Within HSE06, chalcopyrite lithium gallium selenide (at the lattice parameters of LiAlSe2) is found to have a theoretical smallest direct gap of 3.228 eV and a hole mass (harmonic mean over directions) of 0.467 m_e. Experimentally, unstrained LiGaSe2 (I-42d) has a band gap of 3.4 eV (powder, optical band gap). Within HSE06, CaHfSiO<sub>5</sub> (No. 15) is found to have a lattice constant a of 6.767 Å, a lattice constant b of 8.885 Å, a lattice constant c of 7.378 Å, a density of 5.344 g/cm³, a mean distance to the nearest neighbour of 1.797 Å and a β of the conventional cell of 113.8 °. Within HSE06, Pb3SnO (Pm-3m) is found to have a density of states within about 0.2 eV of the Fermi level of 0.144 states/eV per atom. Within LDA, La<sub>2</sub>NiP (No. 62) (remark: doubtful: it includes the strain energy of another functional's geometry) is found to have a formation energy of -0.92 eV/atom. Cd<sub>4</sub>Hg<sub>3</sub>S<sub>6</sub>Se (No. 160) was studied in Stillinger-Weber (force field), where its lowest optical phonon at the zone centre (negative if imaginary) equals 28.35 cm⁻¹. Cd<sub>2</sub>Pb<sub>3</sub>S<sub>3</sub>Se<sub>2</sub> (No. 44) was studied in PBEsol, where its theoretical smallest direct gap equals 0.817 eV. Within HSEsol, Sr<sub>3</sub>MnBi<sub>2</sub>O<sub>9</sub> (No. 164) is found to have a magnetic moment of 0.22 μB/atom. C28H20N2O4 (C2/c) (at 3 GPa) was studied in HSE06+D3(BJ), where its lowest optical phonon at the zone centre (negative if imaginary) equals 46.03 cm⁻¹.